DFT results

Task: estimate the r²SCAN+rVV10 result for IrNb₃Mo₂Te₈ in No. 8.
Answer: volume per atom 25 Å3/atom

Q: What does r2SCAN give for Ta3Mo3N4 in P4mm?
A: The volume per atom is 12 Å3/atom.

Task: estimate the HSEsol result for Ba₁₆Ag₁₅Sb₁₅PH in No. 38.
Answer: volume per atom 30 Å3/atom

Q: What does r²SCAN+rVV10 give for PbCd14Te16 in P-42m?
A: The volume per atom is 35 Å3/atom.

Task: estimate the r2SCAN result for YHfSn in No. 129.
Answer: volume per atom 26 Å3/atom

Task: estimate the r2SCAN result for FeRuPtGe in No. 31.
Answer: volume per atom 14 Å3/atom

Q: What does r²SCAN+rVV10 give for beta-indium sesquiselenide?
A: The volume per atom is 25 Å3/atom.
When it is measured, the volume is 27.85 Å³/atom (diffraction).

Q: What does r²SCAN+rVV10 give for LaBi₂ in No. 64?
A: The volume per atom is 33 Å3/atom.

Q: What does HSE06 give for Ca₇Cu₈ZnO₁₆ in No. 25?
A: The volume per atom is 12 Å3/atom.

Q: What does optB86b-vdW give for Ba₂ZnAs₂S₆ in No. 4?
A: The volume per atom is 27 Å3/atom.

Q: What does r²SCAN+rVV10 give for SrIr₂As₂ in No. 139?
A: The volume per atom is 20 Å3/atom.

Q: What does r²SCAN+rVV10 give for ZnIn2S4 in I-4?
A: The volume per atom is 24 Å3/atom.
In experiments on ZnIn2S4 (R3m), the volume is 22.90 Å³/atom (diffraction).

Task: estimate the r²SCAN+rVV10 result for Li₂CaMg₂GeTe₂ in No. 166.
Answer: volume per atom 24 Å3/atom

Q: What does r2SCAN give for Ti₃Si₂ in No. 194?
A: The volume per atom is 15 Å3/atom.

Task: estimate the r²SCAN+rVV10 result for GaP₄N₇ in No. 15.
Answer: volume per atom 11 Å3/atom

Q: What does r²SCAN+U give for WMo₂O₆ in No. 136?
A: The volume per atom is 12 Å3/atom.

Task: estimate the r²SCAN+U result for lithiophilite (lithium manganese(II) phosphate).
Answer: volume per atom 11 Å3/atom
As measured, it has a volume of 10.81 Å³/atom (diffraction).

Q: What does r²SCANh give for CsAgIn2O4 in P-3m1?
A: The volume per atom is 16 Å3/atom.

Q: What does r²SCAN+rVV10 give for TcZn3In8Sn4Sb16 in P-4m2?
A: The volume per atom is 33 Å3/atom.

Q: What does r²SCAN+rVV10 give for InSn₂Sb in No. 122?
A: The volume per atom is 35 Å3/atom.

Q: What does r2SCAN give for K2NiF4-type calcium orthosilicate in No. 139?
A: The volume per atom is 11 Å3/atom.
In the lab, Ca2SiO4 (P21/c) shows a volume of 12.24 Å³/atom (diffraction).

Task: estimate the r2SCAN result for Zn₂GaVN₄ in No. 61.
Answer: volume per atom 12 Å3/atom

Q: What does r²SCAN+rVV10 give for Cd₁₅SnTe₁₆ in No. 217?
A: The volume per atom is 35 Å3/atom.

Task: estimate the r²SCAN+rVV10 result for Pb₂Ta₂O₇ (lead pyrotantalate) in No. 46.
Answer: volume per atom 14 Å3/atom